{"formula": "hexagonal Sc2Au", "sg": "P-62m, hexagonal", "xc": "DFT (r2SCAN)", "average Bader volume of Sc [Å^3]": 12.9, "average Bader volume of Au [Å^3]": 39.0}
{"formula": "tetragonal YMnGa6", "sg": "P4/mmm, tetragonal", "xc": "DFT (r2SCAN)", "average Bader volume of Y [Å^3]": 16.7, "average Bader volume of Mn [Å^3]": 13.9, "average Bader volume of Ga [Å^3]": 19.0}
{"formula": "cubic antiperovskite Ca3GeO", "sg": "Pm-3m, cubic", "xc": "GW (G₀W₀@HSE06)", "theoretical direct band gap [eV]": 0.90, "spectral weight of the quasiparticle peak at the VBM": 0.74, "quasiparticle renormalization factor Z at the CBM": 0.74, "theoretical band-gap energy (incl. SOC) [eV]": 0.84, "theoretical minimum direct band gap with spin-orbit coupling [eV]": 0.84, "observed": "Ca3GeO (Imma): band gap 0.8 eV (powder, diffuse reflectance), optical gap 0.8 eV (from a Tauc plot for a direct gap, at room temperature, by diffuse reflectance, on a pressed powder)"}
{"formula": "monoclinic RbC2O2", "sg": "C2/m, monoclinic", "xc": "DFT (r2SCAN)", "B_0 [GPa]": 22}
{"formula": "rhombohedral Cs2HfTe3O12", "sg": "R-3m, rhombohedral", "xc": "DFT (r2SCAN)", "5p-projected electron count per Te site in the occupied bands": 1.2, "occupied Te 5p band center relative to the valence band maximum [eV]": -5.59, "2p-projected electron count per O site in the occupied bands": 5.0, "occupied O 2p band center relative to the valence band maximum [eV]": -2.20}
{"formula": "NaAgPtF6", "sg": "P-31c", "xc": "DFT (r2SCAN)", "convex hull distance ΔE_hull [meV per atom]": 10, "atomization energy per atom [eV per atom]": 3.52, "ρ [g cm⁻³]": 5.53, "formation energy per atom including spin-orbit coupling [eV per atom]": -1.883}
{"formula": "hexagonal La6FeBi2", "sg": "P-62m, hexagonal", "xc": "r2SCAN+rVV10", "worst-axis resistivity scaling figure of merit ρ_0 × λ [×10⁻¹⁶ Ω m²]": 34.4}
{"formula": "Ca3GeS4", "sg": "Pmm2", "xc": "r2SCAN shifted to the HSE06 gap", "theoretical E_onset − E_g [eV]": 0.01, "photon energy at which the direct absorption coefficient reaches 10 μm⁻¹ [eV]": 2.68, "α_direct at λ = 589 nm [per μm]": 6.6, "limiting efficiency of a 0.5-micrometre-thick solar cell based on the direct absorption spectrum [%]": 29.9}